Computed values

| Formula | Space group | Case | observed | Method | Remark | Volume [Å³ per atom] |
|---|---|---|---|---|---|---|
| SnPtS2Te2 | P2/m | -2.4% uniaxial strain along [100] | - | optB88-vdW | - | 26.1 |
| Mg$_{2}$Hg$_{3}$SeTe$_{4}$ | R3m | - | - | r²SCAN | - | 33.6 |
| CoMo3 | C2/m | - | - | r²SCAN | - | 14.7 |
| LaZnAl | Imm2 | - | - | GGA-PBEsol | - | 22.2 |
| ScNbSe$_{4}$ | C2/m | - | - | GGA-PBEsol | - | 26.7 |
| GaAl$_{2}$BP$_{4}$ | Pm | - | - | r2SCAN+SOC | - | 18.0 |
| ordered Ge$_{0.5}$Si$_{0.5}$C | P-6m2 | at 1.5 GPa | - | PBEsol+D3 | - | 13.9 |
| zinc-blende mercuric telluride | - | - | volume 33.70 Å³/atom (diffraction) | LDA | - | 33.6 |
| orthorhombic copper germanate | - | +1% biaxial strain in the (001) plane | unstrained CuGeO3 (Pmma): volume 11.98 Å³/atom (diffraction) | MACE-MPA-0+D3(BJ) (machine-learned potential) | not the ground state | 12.1 |
| GaB$_{2}$P$_{3}$ | P3m1 | - | - | HISS | - | 14.1 |
| In$_{2}$BP$_{3}$ | I-4m2 | - | - | GGA-PBEsol | - | 20.1 |
| W$_{5}$Mo$_{4}$ | I4/mmm | -2% biaxial strain in the (100) plane | - | GGA-PBEsol | - | 15.1 |
| stannite Cu$_{2}$ZnSiTe$_{4}$ | I-42m | - | - | HSE06 | - | 26.9 |
| AlBAs$_{2}$ | P-4m2 | -1.5% biaxial strain in the (001) plane | - | PET-MAD-S 1.6 (machine-learned potential) | - | 17.7 |
| LiRbKSb | F-43m | - | - | HSEsol | - | 36.1 |
| W$_{2}$CuNi | P4/mmm | - | - | WC | - | 13.4 |